Q: What does PBEsol give for tetragonal AsLaPRu2 (I4mm) (remark: without LO-TO splitting)?
A: The ω_max(Γ) is 356 1/cm.

Q: What does OFR2 give for NbMoTe4 (Amm2) (-0.8% uniaxial strain along [100])?
A: The N(E) within ~0.2 eV of EF is 0.603 states/eV per atom.

Task: estimate the HSE06 result for rhombohedral magnesium metagermanate (R3) (R3 order with 62% unlike pairs).
Answer: calculated band-gap energy 3.36 eV
Measurements on MgGeO3 (Pbca) find an optical gap of 5.68 eV (polycrystal, 295 K, diffuse reflectance).

Task: estimate the vdW-DF-C09 result for cubic HfNi2Sb (Fm-3m).
Answer: N(E) within ~0.2 eV of EF 0.348 states/eV per atom and average electron speed at the Fermi level 6.427 10⁵ m/s

Task: estimate the PBEsol+SOC result for FeB-type zirconium monosilicide.
Answer: N(E) within ~0.4 eV of EF 0.305 states/eV per atom

Q: What does SevenNet-l3i5+D3(BJ) (machine-learned potential) give for orthorhombic SiSn3 (Imm2) (at 1.5 GPa)?
A: The V/N is 29.7 Å³/atom.

Task: estimate the LDA result for tetragonal MnNiPd2 (P4/mmm) (remark: not the ground state).
Answer: V/N 12.9 Å³/atom

Task: estimate the HSE03 result for L10 CoPt (-2.25% biaxial strain in the (001) plane) (remark: doubtful).
Answer: energy relative to the unstrained structure 7.270 meV atom⁻¹

Q: What does r²SCAN give for Y4ZnPdAu2Al8 (Cm) (+3% uniaxial strain along [001])?
A: The V/N is 19.4 Å³/atom.

Task: estimate the r²SCAN-L result for tetragonal Au6CrIn (P4/mmm) (spins alternating (100) planes).
Answer: N(E) within ~0.4 eV of EF 0.406 states/eV per atom and highest spin moment of any atom 3.854 μB

Q: What does r²SCAN give for Hg5Sn2S7 (C2/m) (at 2 GPa)?
A: The unit-cell edge length a is 12.43 Å, the unit-cell parameter b is 5.480 Å, the lattice constant c is 8.798 Å, the density ρ is 8.193 g/cm^3, the mean nearest-neighbour distance is 2.732 Å and the mean bond length between the Hg site and its 6 nearest neighbours is 2.779 Å.

Q: What does PET-MAD-S 1.6 (machine-learned potential) give for monoclinic Se4Sn3 (C2/m) (at 4.5 GPa)?
A: The V/N is 25.4 Å³/atom.

Q: What does sX-LDA give for triclinic C10H8Br2Cl2N2Pd (P-1) (at 2 GPa)?
A: The calculated band-gap energy is 3.43 eV.

Q: What does LDA+SOC give for tetragonal neptunium diarsenide (P4/nmm)?
A: The N(E) within ~0.2 eV of EF is 1.536 states/eV per atom, the highest spin moment of any atom is 2.211 μB and the maximum absolute site-resolved orbital moment m_orb is 2.762 μB.
Measurements on NpAs2 (P4/nmm) find an ordered moment of 1.45 μB (single crystal, for Np, ferromagnetic phase below 18 K, moments along c, neutron diffraction).

Q: What does vdW-DF-C09 give for cubic Ba3IrO6 (Fm-3m)?
A: The magnetic moment is 0.26 μB per atom.

Task: estimate the HSE06 result for tetragonal Ga5IrU (P4/mmm) (+1.5% uniaxial strain along [100], other dimensions held).
Answer: N(E) within ~0.2 eV of EF 0.453 states/eV per atom, energy relative to the unstrained structure -1.006 meV atom⁻¹ and uniaxial stress σ (positive in tension) 1.599 GPa